Simulation summary

According to PBEsol, La2Mn2O3S2 (I4/mmm) (remark: not the ground state) has a net magnetization of 0.86 Bohr magnetons per atom. According to AM05, MnFeZnAl3 (I4/mmm) has a net magnetization of 0.26 Bohr magnetons per atom. According to SCAN, Re₃MoSe₂Te₆ (P3m1) has a net magnetization of 0.18 Bohr magnetons per atom. At the PBEsol+SOC level, MgCo4Te2Se3 (P1) shows a net magnetization of 0.19 Bohr magnetons per atom. According to AM05, Zr₂Co₂Ag (Immm) (-1.5% biaxial strain in the (001) plane) has a net magnetization of 0.00 Bohr magnetons per atom. At the TM level, HfIrCo₄ (F-43m) shows a net magnetization of 1.05 Bohr magnetons per atom. At the PBEsol+SOC level, Gd₄O₄SeS (C2/m) shows a net magnetization of 2.78 Bohr magnetons per atom. According to HSE06, CrNiO₃ (R-3) has a net magnetization of 0.00 Bohr magnetons per atom. According to PBEsol+SOC, Co₃PdN (Pm-3m) has a net magnetization of 1.01 Bohr magnetons per atom. At the HSE12 level, Fe3S4 (Fd-3m) (remark: doubtful) shows a net magnetization of 0.30 Bohr magnetons per atom. At the PBEsol+SOC level, hcp Co (P6₃/mmc) (+1% uniaxial strain along [1-100]) shows a net magnetization of 1.58 Bohr magnetons per atom. Experimentally, unstrained Co (P63/mmc) has a saturation moment per atom of 1.7 μB (0 K). At the vdW-DF-cx level, CaMgVI₆ (P312) (+1% biaxial strain in the (0001) plane) shows a net magnetization of 0.33 Bohr magnetons per atom. At the r2SCAN+SOC level, Cr₂Pt₃ (I4/mmm) (remark: doubtful) shows a net magnetization of 1.07 Bohr magnetons per atom. According to HSE06, Co₂Fe₃ (C2/m) (-2.4% biaxial strain in the (001) plane) has a net magnetization of 2.60 Bohr magnetons per atom. According to r²SCAN, PdNiF₆ (R-3) (+2.25% shear strain between [0001] and [11-20]) has a net magnetization of 0.25 Bohr magnetons per atom. Experimentally, unstrained PdNiF6 (LiSbF6 type, R-3) has a saturation moment per atom of 0.177 μB (4.2 K, magnetization vs 1/H). According to r²SCAN, MnCdSe₂ (R-3m) (on the lattice of MnHgSe2) has a net magnetization of 0.78 Bohr magnetons per atom. According to r2SCAN+D3(BJ), ordered VSe₀.₂₅S₁.₇₅ (R3m) has a net magnetization of 0.34 Bohr magnetons per atom. At the r²SCAN level, YCo₄Ga (F-43m) shows a net magnetization of 1.09 Bohr magnetons per atom. Experiment gives YCo4Ga (alloy, P6/mmm) a saturation moment per atom of 0.7167 μB (4 K, magnetisation to 9 T). At the vdW-DF2 level, Fe₃Co₄Ge (P4/mmm) (at 8 GPa) shows a net magnetization of 1.79 Bohr magnetons per atom. At the AM05 level, Co₃InN (Pm-3m) shows a net magnetization of 0.50 Bohr magnetons per atom. According to AM05, CrBiO₄ (C2/c) has a net magnetization of 0.17 Bohr magnetons per atom. According to mBEEF, MgScIrNi (F-43m) (on the lattice of MgScIrRh) has a net magnetization of 0.06 Bohr magnetons per atom. According to LDA (VWN), Fe3PtN (Pm-3m) has a net magnetization of 1.56 Bohr magnetons per atom. Experimentally, Fe3PtN (Pm-3m) has a saturation moment per atom of 1.58 μB (fcc). According to PBEsol, cubic Mn₂FeGa (-2% biaxial strain in the (001) plane) (remark: doubtful) has a net magnetization of 0.27 Bohr magnetons per atom. In experiments on unstrained Mn2FeGa (tetragonal Heusler (D0_22-type), I4/mmm), the saturation moment per atom is 0.1775 μB (5 K, magnetometry).